Q: What does AM05 give for PbSnSeS in Pmm2 (under biaxial strain of +3% in the (100) plane)?
A: The mean atomic volume is 27.6 Å3/atom.

Task: estimate the PBEsol result for BaSiO3 in R-3m (uniaxially strained by -4.5% along [1-100], zero transverse strain).
Answer: static dielectric constant ε0 15.2
Experiment gives unstrained BaSiO3 (P212121) a static permittivity of 11.1 (polycrystal, 92.4% dense, Hakki-Coleman resonator).

Task: estimate the HSE06 result for Ba5Sb2OTe in P4/mmm (at the lattice parameters of Ba5Sb2OSe).
Answer: average nearest-neighbor distance 3.100 angstrom and avg. NN distance at the Te site (2 neighbors) 3.283 angstrom

Task: estimate the SevenNet-l3i5 (machine-learned potential) result for TaNbAsP in Pmm2 (under biaxial strain of -1% in the (001) plane).
Answer: lowest zone-center optical phonon frequency (negative if imaginary) 61.74 cm-1

Q: What does HSE06 give for LaSn2 in I41/amd?
A: The lowest zone-center optical phonon frequency (negative if imaginary) is 22.17 cm-1.

Q: What does HSE06 give for Cr6N in P-31m?
A: The density of states N(E) averaged over approximately EF ± 0.2 eV is 0.580 states/eV per atom.

Task: estimate the HSE06+D3(BJ) result for ZrSHCl in R3m (uniaxially strained by +2.4% along [1-100], zero transverse strain).
Answer: lowest zone-center optical phonon frequency (negative if imaginary) 188.8 cm-1

Task: estimate the PBEsol result for Cs2PbBrCl2I in Imm2.
Answer: CBM effective mass 0.26 m_0

Q: What does MS1 give for ScTiN in P-6m2?
A: The mean atomic volume is 14.1 Å3/atom.

Q: What does PBEsol give for Cd2ZnSe2Te in I-4m2?
A: The formation energy from the elements is -0.50 eV per atom.

Q: What does r²SCAN+rVV10 give for Hf2SnPtSe8 in P2/m (ε_[100] = -1.2%, uniaxial)?
A: The mean atomic volume is 24.7 Å3/atom.

Task: estimate the PBEsol result for W4Pt in R-3m (at the lattice parameters of V4Pt).
Answer: room-temperature resistivity 21.0 μΩ cm

Q: What does r2SCAN give for NaAuS in Cmcm (remark: without LO-TO splitting)?
A: The highest phonon wavenumber at q = 0 (without LO–TO splitting) is 355 cm-1.

Task: estimate the r2SCAN result for Sc3Ni2Zn in P4/mmm.
Answer: theoretical electronic band gap 0.00 eV

Q: What does r²SCAN+D3(BJ) give for NS in P21/c (under 1.5 GPa pressure) (remark: doubtful: a label or description may not fit the structure that was computed)?
A: The theoretical electronic band gap is 2.06 eV.

Q: What does PBEsol give for Y2ZnFe3 in R-3m?
A: The magnetic moment is 0.66 μB per atom.

Task: estimate the r2SCAN result for Ag2HfP2 in P-3m1 (remark: without LO-TO splitting).
Answer: highest phonon wavenumber at q = 0 (without LO–TO splitting) 300 cm-1

Task: estimate the LDA result for Ba3SiO in Imma.
Answer: mean atomic volume 28.9 Å3/atom

Task: estimate the HSE06 result for ZrIr2In in P4/mmm.
Answer: lowest zone-center optical phonon frequency (negative if imaginary) 117.4 cm-1

Task: estimate the r2SCAN result for MgInAlTe4 in I-4.
Answer: lowest zone-center optical phonon frequency (negative if imaginary) 54.13 cm-1, direction-averaged lattice contribution to the thermal conductivity at room temperature 4.063 W/m·K, κL perpendicular to c at room temperature 3.504 W/m·K, lattice thermal conductivity in the c direction at room temperature 5.180 W/m·K and direction-averaged lattice contribution to the thermal conductivity at room temperature with every element isotopically pure 4.142 W/m·K

Q: What does PBEsol give for Cd3Zn2Se4Te in Cm?
A: The mean atomic volume is 26.8 Å3/atom.

Task: estimate the r²SCAN+D3(BJ) result for LiLa2AuO2Te2 in P-4m2 (under biaxial strain of +1.5% in the (001) plane).
Answer: lowest zone-center optical phonon frequency (negative if imaginary) 31.77 cm-1, average ε∞ 7.694 and static refractive index n(0) averaged over directions 2.774

Task: estimate the rev-vdW-DF2 result for LiScAuAl in F-43m.
Answer: elastic modulus C44 86.02 GPa, ν_VRH 0.244, speed of sound (longitudinal, polycrystalline) 4.968 km/s, polycrystalline transverse sound velocity 2.889 km/s and Debye temperature ΘD from the average sound velocity 375.7 K

Task: estimate the r²SCAN+rVV10 result for Y2In2AlN5 in R-3m.
Answer: formation energy from the elements -1.00 eV per atom